DFT results

SrCa2ONF (space group Pnma) by DFT-HSE06 => theoretical direct gap E$_g$^dir 1.81 eV, theoretical E$_g$ (with SOC) 1.80 eV, decomposition energy ΔE$_d$ (compound minus competing phases) 83 meV per atom
gamma-Ge3N4 (space group Fd-3m) by r2SCANh => theoretical direct gap E$_g$^dir 3.47 eV, theoretical E$_g$ (with SOC) 3.41 eV, ρ 6.64 g/cm^3, decomposition energy ΔE$_d$ (compound minus competing phases) 118 meV per atom [expt.: density = 6.57 g/cm³ (γ, spinel)]
AgCl (silver chloride) (space group P6$_3$/mmc, hexagonal) by DFT-HSE06 => theoretical direct gap E$_g$^dir 2.87 eV, theoretical E$_g$ (with SOC) 2.75 eV [expt.: AgCl (Fm-3m): smallest direct gap = 5.15 eV (single crystal, direct transition at zone centre); AgCl (phase not stated): band gap = 3.2 eV (50 K)]
HgTiO$_3$ (mercury titanate) (space group R3c, rhombohedral) by DFT-HSE06 => theoretical direct gap E$_g$^dir 2.82 eV
CaLiSb (space group Pnma, orthorhombic) by DFT-HSE06 => theoretical direct gap E$_g$^dir 1.17 eV, theoretical E$_g$ (with SOC) 1.00 eV
BaLiAs (space group P6$_3$/mmc, hexagonal) by DFT-HSE06 => theoretical direct gap E$_g$^dir 1.54 eV, theoretical E$_g$ (with SOC) 1.44 eV
Ho2V2O7 (space group Fd-3m) by DFT-HSE06 (remark: 4f levels left out) => theoretical direct gap E$_g$^dir 2.31 eV
Zn$_2$BeSi$_3$As$_6$ (space group Pna2$_1$, orthorhombic) by DFT-HSE06 => theoretical direct gap E$_g$^dir 1.84 eV
GeS$_2$ (germanium disulfide) (space group I$\bar{4}$2d, tetragonal) by DFT-HSE06 => theoretical direct gap E$_g$^dir 4.09 eV, theoretical E$_g$ (with SOC) 4.08 eV, ρ 0.89 g/cm^3, decomposition energy ΔE$_d$ (compound minus competing phases) 18 meV per atom [expt.: GeS2 (amorphous): optical gap = 3.2 eV (298 K, approximate); GeS2 (orthorhombic, Fdd2): density = 2.94 g/cm³ (single crystal)]
GaAuZn$_2$Te$_4$ (space group I$\bar{4}$2m, tetragonal) by HSEsol => theoretical direct gap E$_g$^dir 1.28 eV, theoretical E$_g$ (with SOC) 1.01 eV, ρ 6.62 g/cm^3, decomposition energy ΔE$_d$ (compound minus competing phases) 1 meV per atom
ReAgBa$_2$O$_6$ (space group I4/m, tetragonal) by DFT-HSE06 => theoretical direct gap E$_g$^dir 2.61 eV, theoretical E$_g$ (with SOC) 2.41 eV
K$_2$SnO$_3$ (potassium stannate) (space group Pnma, orthorhombic) by DFT-HSE06 => theoretical direct gap E$_g$^dir 3.99 eV, theoretical E$_g$ (with SOC) 3.99 eV
rhombohedral perovskite lanthanum aluminate by DFT-HSE06 => theoretical direct gap E$_g$^dir 5.52 eV, theoretical E$_g$ (with SOC) 5.48 eV, ρ 6.55 g/cm^3, decomposition energy ΔE$_d$ (compound minus competing phases) -44 meV per atom [expt.: band gap = 5.6 eV (single crystal, optical measurement), density = 6.51 g/cm³ (rhombohedral perovskite)]
Bi$_3$Ag$_{25}$O$_{18}$ (space group P$\bar{3}$, trigonal) by DFT-HSE06 => theoretical direct gap E$_g$^dir 1.17 eV, theoretical E$_g$ (with SOC) 1.09 eV
MoTe (space group P6$_3$/m, hexagonal) by DFT-HSE06 => theoretical direct gap E$_g$^dir 0.38 eV, theoretical E$_g$ (with SOC) 0.30 eV
In2W3O12 (space group Pbcn) by DFT-HSE06 => theoretical direct gap E$_g$^dir 6.25 eV, ρ 4.98 g/cm^3, decomposition energy ΔE$_d$ (compound minus competing phases) -36 meV per atom
LiAuSc6I12 (space group R-3) by DFT-HSE06 => theoretical direct gap E$_g$^dir 1.28 eV
Nd$_2$LiI$_3$ (space group I4/mmm, tetragonal) by DFT-r2SCAN (remark: 4f levels left out) => theoretical direct gap E$_g$^dir 0.23 eV
Cu$_3$Ag$_3$Cs$_2$Ge$_8$Si$_6$S$_{24}$ (space group R3, rhombohedral) by DFT-HSE06 => theoretical direct gap E$_g$^dir 3.13 eV, theoretical E$_g$ (with SOC) 3.10 eV
PbO (lead(II) oxide) (space group Pnma, orthorhombic) by DFT-HSE06 => theoretical direct gap E$_g$^dir 2.81 eV [expt.: PbO (P4/nmm): smallest direct gap = 2.84 eV (300 K, optical absorption)]
Gd$_8$PbO$_{13}$ (space group P2$_1$/m, monoclinic) by DFT-HSE06 => theoretical direct gap E$_g$^dir 3.67 eV
Sn2GeS3 (space group Pnma) by HSEsol => theoretical direct gap E$_g$^dir 1.35 eV, theoretical E$_g$ (with SOC) 1.01 eV, ρ 5.00 g/cm^3
CuReO4 (space group Pbcn) by r2SCAN+U+rVV10 => theoretical direct gap E$_g$^dir 1.02 eV
Al$_6$Ca$_2$O$_{11}$ (space group P4$_2$/mnm, tetragonal) by DFT-HSE06 => theoretical direct gap E$_g$^dir 6.54 eV
ordered Ga$_{0.25}$Al$_{0.75}$P (space group P3m1, trigonal) by DFT-HSE06 => theoretical direct gap E$_g$^dir 2.74 eV
Be$_3$Zn$_2$Ge$_2$Si$_3$N$_{10}$ (space group Pmc2$_1$, orthorhombic) by DFT-HSE06 => theoretical direct gap E$_g$^dir 4.45 eV, ρ 4.65 g/cm^3, decomposition energy ΔE$_d$ (compound minus competing phases) 51 meV per atom
Lu$_2$Ca$_4$O$_7$ (space group P$\bar{1}$, triclinic) by DFT-HSE06 => theoretical direct gap E$_g$^dir 5.87 eV
Bi$_3$KO$_3$SIF (space group P2$_1$/m, monoclinic) by DFT-HSE06 => theoretical direct gap E$_g$^dir 2.15 eV
TlCsF$_3$ (space group Fm$\bar{3}$m, cubic) by DFT-HSE06 => theoretical direct gap E$_g$^dir 3.75 eV, theoretical E$_g$ (with SOC) 3.15 eV
NbIn$_{14}$Te$_{14}$ (space group P$\bar{1}$, triclinic) by DFT-HSE06 => theoretical direct gap E$_g$^dir 0.65 eV
ordered Mg$_{0.75}$Cd$_{0.25}$S (space group Pmn2$_1$, orthorhombic) by DFT-HSE06 => theoretical direct gap E$_g$^dir 3.85 eV, theoretical E$_g$ (with SOC) 3.84 eV, ρ 2.78 g/cm^3, decomposition energy ΔE$_d$ (compound minus competing phases) 10 meV per atom
ZnAgYF$_6$ (space group P3, trigonal) by DFT-r2SCAN => theoretical direct gap E$_g$^dir 3.25 eV